| compound | space group | case | theory | remark | volume per atom [Å3/atom] | observed |
|---|---|---|---|---|---|---|
| Li3CuCl4 | No. 160 | - | r2SCAN50+SOC | - | 20.1 | - |
| Hf3VC4 | No. 139 | - | r2SCAN+SOC | - | 11.6 | - |
| NaSrInF6 | P312 | - | PET-MAD-S 1.6 (machine-learned potential) | - | 15.9 | - |
| CaCuSi3 | No. 107 | - | DFT (PBEsol) | - | 16.6 | - |
| RbCu3SSe | No. 156 | - | rev-vdW-DF2 | - | 25.5 | - |
| Ga3AlPBiAs2 | No. 6 | - | GFN1-xTB (tight binding) | - | 26.1 | - |
| Hf2ZrTi3N6 | No. 12 | at 12 GPa | HSEsol+SOC | - | 9.9 | - |
| BaLiCuSi | No. 160 | - | vdW-DF | - | 23.7 | - |
| CaYPd6Au4 | No. 71 | - | MACE-MPA-0 (machine-learned potential) | - | 19.3 | - |
| Fr2ZnF5 | No. 123 | -2% uniaxial strain along [110] | r2SCAN+SOC | - | 22.4 | - |
| Mg4Pt3AuAlGa | No. 1 | - | HSE06 hybrid DFT | - | 17.8 | - |
| ZrNiCuAl | F-43m | +0.75% biaxial strain in the (001) plane | HSE06 hybrid DFT | - | 14.6 | - |
| AsP3Te6 | No. 6 | - | rVV10 | doubtful: the cells may differ in a second way, such as a distortion that only some of them made, so their differences needn't come from the stated change | 28.7 | - |
| Cs2TlVSe4 | No. 121 | -2.25% uniaxial strain along [110] | DFT (PBEsol) | - | 33.9 | - |
| RbKAgNbO4 | I-4 | - | SCAN+rVV10 | - | 19.7 | - |
| MgHfF6 | No. 12 | - | rev-vdW-DF2 | - | 15.9 | - |
| K3Bi3Te2SSe3 | Cm | - | DFT (PBEsol) | - | 31.3 | - |
| NdInOSe2 | No. 129 | - | MACE-MPA-0 (machine-learned potential) | - | 22.9 | - |
| Pd8B3C | No. 89 | - | DFT-LDA | - | 11.3 | - |
| V3SnN | No. 221 | - | HSE06 hybrid DFT | - | 12.6 | - |
| MoPt4 | No. 87 | +0.5% biaxial strain in the (001) plane | PET-OMat-S (machine-learned potential) | - | 15.5 | - |
| Hg2Cu3S5 | No. 160 | - | r2SCAN meta-GGA | - | 20.2 | - |
| Al3B2As5 | No. 44 | - | r2SCAN meta-GGA | - | 18.9 | - |
| MoTiAl2 | No. 123 | - | HSE06 hybrid DFT | - | 15.3 | - |
| ZnPt | Pm-3m | - | r2SCAN meta-GGA | - | 14.2 | ZnPt (P4/mmm): volume 14.40 Å³/atom (diffraction) |
| InAlP2 | No. 122 | - | PET-OMAD-S (machine-learned potential) | - | 22.7 | - |
| Hf2V3Ni | R-3m | - | DFT (PBEsol) | - | 15.1 | - |
| SrLa2O2F4 | No. 139 | - | r2SCAN+D3(BJ) | - | 14.7 | - |
| NbPt2Al | No. 123 | - | MS-B86bl | - | 15.1 | - |
| Al2PSb | No. 115 | -2% biaxial strain in the (110) plane | r2SCAN meta-GGA | - | 24.1 | - |
| Mg2ZnBN3 | No. 194 | - | r2SCAN meta-GGA | - | 12.1 | - |
| HgSiS | No. 31 | - | DFT-LDA | - | 19.8 | - |